When a sheet of Ga2TeSe [P63mc] (2 layers) is calculated with r²SCAN+D3(BJ), the hole effective mass (harmonic mean over directions) is 0.206 mₑ. When tau-Ni23B6 is calculated with optB88-vdW, the largest local magnetic moment (spin contribution) is 0.379 μB. We ran LDA on a Ti atom occupying a Lu lattice site (Ti_Lu) in L12 Pd3Lu (25% Ti doping) (remark: doubtful) and found that its near-Fermi-level density of states (DOS, window half-width ≈ 0.4 eV) is 0.428 states/eV per atom. We ran r²SCAN on the (010) facet of Sn8AuNi [C222, no. 21] (film thickness 22.8 Å) (remark: doubtful: it includes the strain energy of another functional's geometry) and found that its surface energy is 0.45 J/m². When the (100) facet of orthorhombic MgSiN2 (film thickness 10.6 Å) is calculated with PBE, the CBM depth below vacuum is 2.34 eV. We ran PBE on the (10-10) facet of β-CuCl (film thickness 9.9 Å) and found that its nearest-neighbor distance averaged over all atoms is 2.286 angstrom, its height difference between the highest and lowest nuclei in the film is 7.947 angstrom and its closest atom–atom distance is 2.264 angstrom. When the (010) facet of AlIn2As3 [Cc, no. 9] (film thickness 6.4 Å) is calculated with PBE, the surface energy is 0.58 J/m². When MnTi2B6 [R-3m, no. 166] is calculated with MACE-MPA-0 (machine-learned potential), the V/N is 8.2 A^3/atom. When the (10-10) surface of hcp Tc [P63/mmc] (11.8 Å film) is calculated with PBEsol, the near-Fermi-level density of states (DOS, window half-width ≈ 0.2 eV) is 0.942 states/eV per atom. When a 2D sheet of Bi2Te3 [R-3m, no. 166] (layer number N = 1) is calculated with vdW-DF-C09, the calculated VBM–CBM gap is 1.13 eV. As measured, Bi2Te3 (R-3m) has a band gap of 0.5 eV (film, 1 layer, In situ ARPES). When a neutral missing Cu atom (v_Cu) in Al3CuCoIr [P4mm, no. 99] (pure-element reservoirs, 24-atom supercell) is calculated with MACE-MPA-0 (machine-learned potential), the formation enthalpy is 0.47 eV. We ran PBEsol on neutral antisite Se on the S sublattice (Se_S) in a sheet of NbTaS2Se2 (pure-element reservoirs, 36-atom supercell) and found that its formation enthalpy is 0.40 eV. When the (100) facet of layered perovskite TiLaLiO4 (film thickness 7.5 Å) is calculated with PBE, the CBM depth below vacuum is 2.20 eV. When thortveitite-type Mg2As2O7 [C2/m, no. 12] is calculated with r²SCAN, the closest atom–atom distance is 1.681 angstrom. When the (110) facet of zincblende BeS [F-43m, no. 216] (film thickness 20.7 Å) is calculated with SCAN, the calculated E_g (direct) is 3.760 eV. We ran PBE on a neutral Zr-on-Ti antisite (site 2 of 3) in ZrTi3Si4 [Pm] (32-atom cell) (remark: doubtful: the average over energy may be far from the value at the Fermi level itself, and can even change the other way) and found that its near-Fermi-level density of states (DOS, window half-width ≈ 0.4 eV) is 0.396 states/eV per atom. When the (0001) facet of ilmenite TiMgO3 (film thickness 9.2 Å) is calculated with PBE (remark: doubtful: it includes the strain energy of another functional's geometry), the surface energy is 1.06 J/m². When a N atom occupying an O lattice site (N_O) in corundum-type Ga2O3 (4.17% N doping) is calculated with r²SCAN, the lattice parameter a is 5.000 angstrom, the c is 13.45 angstrom, the avg. dopant–NN distance (4 neighbors) is 2.033 angstrom and the volumetric strain based on volume per atom is 0.581 %. When Ge3Si3N8 [Pm, no. 6] is calculated with r²SCAN, the formation energy is -0.71 eV/atom. We ran AM05 on the (11-20) facet of Al4AgCo [R-3m, no. 166] (film thickness 6.2 Å) and found that its E_vac − E_F is 4.22 eV. We ran HSE03 on a neutral missing As atom (v_As) in Al4P3As [P-4m2, no. 115] (biaxially strained by +1.5% in the (001) plane, cell of 32 atoms) and found that its calculated energy gap between occupied and unoccupied states is 0.000 eV and its largest local magnetic moment (spin contribution) is 0.052 μB. We ran PET-OMat-S (machine-learned potential) on the (311) facet of face-centered cubic Co (film thickness 13.8 Å) and found that its surface energy is 2.60 J/m². In experiments on Co (Fm-3m), the mean surface energy is 1.95 J/m² (solid at melting point). When neutral antisite Pb on the Sn sublattice (Pb_Sn) in Pb3SnTe4 [Pm-3m, no. 221] (cell size N_atoms = 32) is calculated with r²SCANh, the calculated widest DOS gap near the Fermi level E_F is 0.627 eV and the calculated energy gap between occupied and unoccupied states is 0.627 eV. When the (010) surface of LiTaO3 [Cmcm] (3.8 Å film) is calculated with PET-OMat-S+D3(BJ) (machine-learned potential), the surface energy is 3.03 J/m².